Compound  Space group  Theory  Result  lab value
O3PbTi  P21/m, No. 11  DFT (PBEsol)  Debye temperature derived from elastic moduli 294.4 K  O3PbTi (P4mm): Debye temperature 337 K (polycrystal, calorimetric, specific heat)
Al3CuPt2  P-3m1, No. 164  DFT (PBEsol)  lowest zone-center optical phonon frequency (negative if imaginary) 58.31 1/cm  -